First-principles data

Task: estimate the PBE result for rock-salt CsCl (Fm-3m) (remark: without LO-TO splitting).
Answer: highest zone-center phonon 87 cm⁻¹
Experiment gives CsCl (Pm-3m) a highest zone-centre phonon of 101 cm⁻¹ (film, far-infrared transmission).

Q: What does PET-OMAD-S (machine-learned potential) give for Ga5AlSb6 (P3m1) (remark: without LO-TO splitting)?
A: The highest zone-center phonon is 318 cm⁻¹.

Task: estimate the PET-OMAD-S (machine-learned potential) result for Pb2CdCl6 (I4/mmm) (remark: without LO-TO splitting).
Answer: highest zone-center phonon 263 cm⁻¹

Task: estimate the Stillinger-Weber (force field) result for Hg4Zn4S7Se (#156) (under uniaxial strain of -4.5% in the [0001] direction, other dimensions fixed) (remark: without LO-TO splitting).
Answer: highest zone-center phonon 511 cm⁻¹

Task: estimate the MACE-MPA-0 (machine-learned potential) result for Si5C4Ge (P3m1) (remark: without LO-TO splitting).
Answer: highest zone-center phonon 834 cm⁻¹

Q: What does PBEsol give for TiSi (Cmmm) (remark: without LO-TO splitting)?
A: The highest zone-center phonon is 366 cm⁻¹.

Q: What does r²SCAN give for GaAlN2 (#26) (remark: without LO-TO splitting)?
A: The highest zone-center phonon is 732 cm⁻¹.

Q: What does MACE-MPA-0 (machine-learned potential) give for Lu2CaS4 (#227) (remark: without LO-TO splitting)?
A: The highest zone-center phonon is 325 cm⁻¹.

Task: estimate the PBE result for SnGeSi6 (#111) (uniaxial strain ε = +1.5% along [110]) (remark: without LO-TO splitting).
Answer: highest zone-center phonon 457 cm⁻¹

Task: estimate the MACE-MPA-0 (machine-learned potential) result for GeSb2S4 (#119) (remark: without LO-TO splitting).
Answer: highest zone-center phonon 225 cm⁻¹

Task: estimate the MACE-MPA-0 (machine-learned potential) result for CuZnO2 (#156) (remark: without LO-TO splitting).
Answer: highest zone-center phonon 441 cm⁻¹

Task: estimate the r²SCAN result for TiN (#225) (in the HfN lattice) (remark: without LO-TO splitting).
Answer: highest zone-center phonon 307 cm⁻¹

Q: What does SevenNet-0 (machine-learned potential) give for Ba2CeRuO6 (Fm-3m) (remark: without LO-TO splitting)?
A: The highest zone-center phonon is 682 cm⁻¹.

Q: What does PBE give for W2CrO9 (#65) (remark: without LO-TO splitting)?
A: The highest zone-center phonon is 917 cm⁻¹.

Q: What does PET-OMat-S (machine-learned potential) give for InGaAlP3 (#156) (remark: without LO-TO splitting)?
A: The highest zone-center phonon is 426 cm⁻¹.

Q: What does EAM (force field) give for FeAl (Pm-3m) (+0.8% biaxial strain in the (001) plane) (remark: without LO-TO splitting)?
A: The highest zone-center phonon is 264 cm⁻¹.